DFT results

Within r2SCAN+rVV10, SnIn2FeO6 in R3, #146 (remark: doubtful: the run may have ended in a false, metastable or unconverged electronic or spin state) is found to have a net magnetic moment μ of 0.42 Bohr magnetons per atom. Within DFT (PBEsol), Rb2Cu2TiS4 in P42/mcm (+1% biaxial strain in the (001) plane) is found to have an E_strain of 0.994 meV/atom and an average in-plane stress (σxx + σyy)/2 (tensile > 0) of 0.846 GPa. NbTa3Co7Cu in P3m1 (+1.5% shear strain between [1-100] and [0001]) was studied in DFT (r2SCAN), where its net magnetic moment μ equals 0.82 Bohr magnetons per atom. Ca2CdO3 in Immm was studied in TM, where its directional harmonic mean hole mass ⟨1/mh*⟩⁻¹ equals 1.179 m_e. CaSrAsN in Cmcm, #63 was studied in DFT (r2SCAN), where its enthalpy of formation equals -0.90 eV atom⁻¹. CdMg3O4 in R-3m was studied in DFT (r2SCAN), where its cell parameter a equals 3.049 Å, its unit cell dimension c equals 30.45 Å, its calculated density equals 5.067 g/cm^3 and its mean nearest-neighbour (NN) spacing equals 2.141 Å. V4SnC2Se in P-6m2 was studied in rMS-RPBEl, where its average volume per atom equals 12.8 Å^3/atom. Ti3VTe8 in R-3m, #166 was studied in rev-vdW-DF2, where its DOS near EF (about ±0.4 eV) equals 0.646 states/eV per atom, its degree of spin polarisation around EF equals 16.35 % and its largest atomic spin magnetic moment equals 1.089 Bohr magnetons. CsOsBr6 in R-3m was studied in rSCAN, where its net magnetic moment μ equals 0.38 Bohr magnetons per atom. Within DFT (r2SCAN), Ga3U in P4/mmm, #123 (remark: not the ground state) is found to have a DOS near EF (about ±0.4 eV) of 0.637 states/eV per atom, a largest normal-mode wavenumber at the simulation cell's Brillouin-zone center of 182.7 cm^-1 and a largest atomic spin magnetic moment of 2.228 Bohr magnetons. Experiment gives Ga3U (Pm-3m) an ordered moment of 0.74 μB (for U, neutron diffraction). Cu2Au3Sn in Cmmm was studied in SCAN+rVV10 (remark: doubtful: it includes the strain energy of another functional's geometry), where its enthalpy of formation equals -0.03 eV atom⁻¹. Co3Ni3Pt2 in Pmmm was studied in DFT (PBEsol), where its net magnetic moment μ equals 1.03 Bohr magnetons per atom.